Q: What does DD-r²SCANH with spin-orbit coupling give for GaAl2Te3 (space group C2/m, #12)?
A: The computed bandgap energy is 2.4 eV.

Task: estimate the r2SCAN meta-GGA result for ZrFe2SiC (space group Cmcm, #63).
Answer: G-modulus 86 GPa and modulus of elasticity in tension 221 GPa

Q: What does an optimally tuned hybrid (PBE-based, with a spin-orbit correction) give for Mg3MoN4 (space group Pmn21)?
A: The offset of the lowest direct gap above the band gap, calculated with the optimally tuned hybrid is 0.07 eV.

Q: What does r2SCAN meta-GGA give for ZrRhCu (space group Cmcm)?
A: The computed bandgap energy is 0.0 eV.

Q: What does HSE06 hybrid DFT give for CdS (space group P63mc)?
A: The computed smallest direct band-gap energy E_g,dir is 2.15 eV.
Measurements on CdS (sphalerite, F-43m) find a band gap of 2.4 eV.

Q: What does r²SCAN+rVV10 give for MnPSe3 (space group R-3, #148)?
A: The volume per atom is 23 Å³ per atom.

Q: What does r²SCAN+rVV10 give for Bi2Se3 (space group C2/m, #12)?
A: The mass per unit volume is 7.56 g/cc, the ΔE vs. competing phases is 62 meV/atom and the energy of cohesion is 3.02 eV per atom.
Experiment gives Bi2Se3 (R-3m) a density of 7.27 g/cm³ (solid at its melting point) and a cohesive energy of 2.62 eV per atom (heats of formation).

Q: What does r²SCAN+rVV10 give for the (011) surface of orthorhombic Sr2Si (space group Pnma)?
A: The specific surface energy is 0.7 J m⁻².

Q: What does r2SCAN meta-GGA give for BiNbO4 (space group P-1) (remark: without LO-TO splitting)?
A: The maximum zone-center phonon frequency (no LO-TO splitting) is 884 1/cm.
In experiments on BiNbO4 (P-1), the highest zone-centre phonon is 900 cm⁻¹ (powder, Raman scattering at room temperature).

Q: What does a fit to the RPA's screening (on r²SCAN's bands) give for RbHfF5 (space group Cmce, #64)?
A: The inverse screening length is 1.43 Å⁻¹.

Q: What does r2SCAN meta-GGA give for Al_i in Zn2SiO4 (space group Pbca, #61)?
A: The change in total magnetic moment of the cell on adding one Al atom is 0.00 μB.

Q: What does the study of doping limits (r²SCAN, against HSE06's band edges) give for argyrodite Cu8SiSe6 (space group Pmn21, #31)?
A: The n-type doping limit below the conduction band minimum is 1.00 eV.

Q: What does HSE06 hybrid DFT give for monoclinic SnF2?
A: The computed smallest direct band-gap energy E_g,dir is 3.87 eV and the computed SOC-corrected band gap is 3.78 eV.

Task: estimate the r2SCAN meta-GGA result for the MoN2 (0001) surface (space group P-6m2, #187).
Answer: work function Φ 6.7 eV

Task: estimate the r2SCAN meta-GGA result for the Ca3Al2P4 (20-1) surface (space group C2/c, #15).
Answer: specific surface energy 0.8 J m⁻²

Q: What does r²SCAN+rVV10 give for the Sc5O7 (101) surface (space group C2/m, #12)?
A: The work function Φ is 2.8 eV.